First-principles data

Q: What does LDA give for Ca4Cl5F3 [Pm, No. 6] (remark: doubtful: it includes the strain energy of another functional's geometry)?
A: The formation energy is -3.15 eV per atom.

Task: estimate the PBEsol on HSE06 bands+SOC result for BSe [R-3m].
Answer: hole mobility at 300 K (in the strained plane, on average) 189.0 cm²/(V s)

Task: estimate the r²SCAN+rVV10 result for Cu3Co intermetallic [Pm-3m, No. 221].
Answer: net magnetic moment 0.43 μB per atom

Q: What does MS1 give for bismuth niobate [I41/amd, No. 141]?
A: The mean electron effective mass is 0.51 electron masses.

Task: estimate the PBEsol result for the magnesium mercury sulfide MgHgS2 [P-4m2, No. 115].
Answer: formation energy -0.79 eV per atom

Task: estimate the LDA result for Mg2Si2PSbAs2 [C2, No. 5] (ε_biax = +3% in the (001) plane).
Answer: energy relative to the unstrained cell 13.35 meV/atom and mean in-plane stress, positive in tension 2.925 GPa

Q: What does HSE06 give for SrMg2H6 [P4/mmm] (at 12 GPa)?
A: The theoretical band gap is 3.66 eV.

Q: What does rVV10 give for tetrafluoroethylene [P21/c, No. 14] (remark: without LO-TO splitting)?
A: The highest zone-center phonon frequency is 1828 cm⁻¹.

Task: estimate the PBEsol result for Zr3TiC [Pm-3m].
Answer: lowest optical phonon at the zone centre (negative if imaginary) 147.9 cm⁻¹

Q: What does LAK give for L12 CrPt3?
A: The volume is 15.4 Å³ per atom.
Measurements on CrPt3 (Pm-3m) find a volume of 14.52 Å³/atom (diffraction).

Q: What does PBEsol give for the osmium ruthenium selenide OsRuSe4 [P21/c, No. 14]?
A: The volume is 17.4 Å³ per atom.

Task: estimate the r2SCAN result for MgSeS [Cm].
Answer: volume 22.6 Å³ per atom

Task: estimate the PBEsol result for MgYAl4 [P-3m1].
Answer: density of states within about 0.4 eV of the Fermi level 0.459 states/eV per atom

Task: estimate the r2SCAN result for La4Se3SPo2 [Cm, No. 8].
Answer: bulk modulus 50 GPa

Q: What does SCAN give for Cs4Mg2SnSi [Amm2]?
A: The theoretical smallest direct gap is 0.492 eV.

Task: estimate the r2SCAN result for cobalt pyroarsenate [C2/m, No. 12] (at p = 15 GPa).
Answer: volume 10.6 Å³ per atom
As measured, Co2As2O7 (P-1) at ambient pressure has a volume of 11.81 Å³/atom (295 K, diffraction).

Task: estimate the r²SCAN+D3(BJ) result for the yttrium zirconium nitride Y2ZrN3 [P-3m1, No. 164].
Answer: formation energy -2.06 eV per atom

Task: estimate the LDA result for Pt2Cu3Ag3 intermetallic [Fmmm, No. 69].
Answer: density of states within about 0.4 eV of the Fermi level 0.383 states/eV per atom

Task: estimate the SevenNet-0 (machine-learned potential) result for Rb2TeO2F4 [C2/m, No. 12].
Answer: shear modulus (Hill average) 7.27 GPa, Young's modulus (Hill average) 18.83 GPa, Poisson's ratio (Hill average) 0.295, longitudinal speed of sound in a polycrystal 2.462 km/s, transverse speed of sound in a polycrystal 1.327 km/s and elastic Debye temperature 167.8 K

Q: What does r2SCAN give for TiNb2Mo3 intermetallic [Amm2, No. 38]?
A: The lattice constant a is 3.182 Å, the lattice constant b is 4.603 Å, the lattice constant c is 13.48 Å, the density is 8.774 g/cm³ and the mean distance to the nearest neighbour is 2.711 Å.

Q: What does PBEsol give for Rb2CdF6 [Fm-3m]?
A: The formation energy is -1.91 eV per atom.

Q: What does HSE06 give for TaFeAuAl intermetallic [F-43m, No. 216] (remark: not the ground state)?
A: The lowest optical phonon at the zone centre (negative if imaginary) is 130.5 cm⁻¹.

Task: estimate the EAM (force field) result for TaNi3 [Pm-3m] (remark: without LO-TO splitting).
Answer: highest zone-center phonon frequency 295 cm⁻¹

Task: estimate the PBEsol+DMFT result for Na2Rh [Fm-3m].
Answer: theoretical band gap 0.00 eV

Task: estimate the r2SCAN result for Zr2AgGa intermetallic [P4/mmm, No. 123].
Answer: volume 19.1 Å³ per atom

Task: estimate the PET-OMat-S (machine-learned potential) result for Hf2PdIr intermetallic [Fm-3m, No. 225].
Answer: volume 17.9 Å³ per atom

Task: estimate the PBEsol on HSE06 bands+SOC result for chalcopyrite ZnSiP2 [I-42d] (remark: doubtful).
Answer: hole mobility at 300 K (mean over directions) 367.7 cm²/(V s), hole mobility at 300 K (in the basal plane) 339.3 cm²/(V s), hole mobility at 300 K (along c) 424.7 cm²/(V s), hole mobility at 300 K (in the strained plane, on average) 339.3 cm²/(V s) and hole mobility at 300 K (normal to the strained plane) 424.7 cm²/(V s)
Experimentally, it has a hole mobility of 25 cm²/(V s) (295 K).

Task: estimate the HSE06 result for Cd3Mg2Se2Te3 [R3m] (remark: doubtful: it includes the strain energy of another functional's geometry).
Answer: formation energy -0.83 eV per atom

Q: What does rigid-ion Morse (force field) give for Sr6SnO8 [Fm-3m]?
A: The bulk modulus is 72 GPa.

Task: estimate the PBEsol result for TiSi2C3 [P3m1, No. 156] (at p = 10 GPa).
Answer: volume 10.7 Å³ per atom

Task: estimate the r²SCAN+rVV10 result for NiInSn [I4/mmm].
Answer: formation energy -0.14 eV per atom

Q: What does r2SCAN give for CaZr2Pt2 [I4/mmm]?
A: The formation energy is -0.93 eV per atom.